Computed values

Formula; Space group; Case; Functional; Remark; Result; experimental value
delta-WN; -; at the lattice parameters of WC; PET-OMat-S (machine-learned potential); -; "second-order elastic constant C44 74.42 GPa; Poisson's ratio νH in the Hill approximation 0.342; longitudinal sound velocity vl (polycrystalline) 5.609 km s⁻¹; transverse acoustic velocity vT in polycrystalline form 2.751 km s⁻¹; θD from elastic constants 419.1 K"; -
SnHf₃S₈; -; 2D sheet; DFT (PBEsol); -; VBM depth below vacuum 6.46 eV; -
Nb₂LiCsO₆; R3; -; DFT-LDA; doubtful: this method may have relaxed the cell to another structure than the given one; heat of formation -2.89 eV atom⁻¹; -
AlGa₂ScN₄; Pm; -; PET-OMAD-S+D3(BJ) (machine-learned potential); -; lowest ω_opt(Γ) (< 0 if imaginary) 135.3 cm⁻¹; -
Sn; Ia-3; -; DFT (PBE); -; near-Fermi-level density of states (DOS, window half-width ≈ 0.2 eV) 0.306 states/eV per atom; -
rhombohedral TiBaO₃; R3m; -; PBE0; doubtful: the step to a band edge, which was taken from another method's bands, may not hold here; calculated Eg (direct) 4.839 eV; TiBaO3 (P4mm): smallest direct gap 3.05 eV (298 K, optical absorption)
HgCd₃STe₃; Pm; biaxially strained by -0.5% in the (100) plane; DFT (PBEsol); -; V/N 31.4 Å³ per atom; -
rhombohedral BiAgSe₂; R3̄m; +3.6% [112̄0] uniaxial strain; DFT (PBEsol); -; "a-axis length 4.143 Å; c 18.93 Å; density 8.228 g/cc; mean nearest-neighbour distance 2.815 Å; shortest center-to-vertex distance in the Se coordination polyhedron 2.772 Å; maximum distance from Se to its first-shell neighbors 2.967 Å"; "unstrained BiAgSe2 (P-3m1): density 7.95 g/cm³ (300 K, X-ray density); unstrained BiAgSe2 (R-3m): a = 4.165, c = 19.793 Å (diffraction)"
FeAlBi₂O₆; R3; -3% [0001] uniaxial strain; HSEsol; not the ground state; magnetic moment per atom 0.50 μB per atom; -
Mn6IrPd; P-6m2; -; MACE-MPA-0 (machine-learned potential); -; heat of formation -0.08 eV atom⁻¹; -
Nb₄C₃N; Pm3̄m; -; DFT-LDA; -; heat of formation -0.90 eV atom⁻¹; -
Sr₅Si₃; I4/mcm; -; DFT (PBE); -; V/N 32.4 Å³ per atom; volume 32.17 Å³/atom (298 K, diffraction)
Zr₄CN₂; I4/mmm; +3% [110] uniaxial strain; DFT-LDA; -; "near-Fermi-level density of states (DOS, window half-width ≈ 0.2 eV) 0.517 states/eV per atom; energy difference ΔE with respect to the unstrained lattice 9.532 meV per atom; σ_uniaxial (tensile > 0) 7.455 GPa"; -
Ga₃Sc₄BN₈; Pm; -; PET-OMat-S (machine-learned potential); -; V/N 12.4 Å³ per atom; -
LaYGa2O6; R32; -; MACE-MPA-0 (machine-learned potential); -; V/N 11.8 Å³ per atom; -
perovskite MgGeO₃; Pnma; +1.5% [001] uniaxial strain; PBE+D3; -; V/N 9.7 Å³ per atom; unstrained MgGeO3 (C2/c): volume 10.88 Å³/atom (293 K, diffraction)
Sb₂Se₃; -; 2D sheet; DFT-LDA; -; conduction band minimum below the vacuum level 4.94 eV; -
V₂SrP₄O₁₄; P1̄; -; PBE+U; -; heat of formation -2.86 eV atom⁻¹; -
AlBe; R3̄m; -; DFT-LDA; -; V/N 12.5 Å³ per atom; -
CoIrRu; P3m1; -; AM05; -; "near-Fermi-level density of states (DOS, window half-width ≈ 0.4 eV) 1.214 states/eV per atom; largest atomic spin magnetic moment 1.314 μB"; -
AlMg; R3̄m; -1% [11̄00] uniaxial strain; DFT (PBEsol); without LO-TO splitting; highest optical phonon frequency at Γ 306 cm⁻¹; -
monoclinic CoGe; C2/m; biaxially strained by +1.2% in the (001) plane; DFT (PBEsol); -; "near-Fermi-level density of states (DOS, window half-width ≈ 0.2 eV) 0.580 states/eV per atom; energy difference ΔE with respect to the unstrained lattice 3.563 meV per atom; direction-averaged in-plane stress σip (positive for tension) 3.793 GPa"; -
AuFeTe2; Cm; +1.5% uniaxial strain along [100]; SevenNet-0 (machine-learned potential); doubtful; "energy difference ΔE with respect to the unstrained lattice 0.473 meV per atom; σ_uniaxial (tensile > 0) 0.363 GPa"; -
SnAuNi₂; P4/mmm; -; DFT (PBE); -; "density 12.02 g/cc; mean nearest-neighbour distance 2.707 Å"; -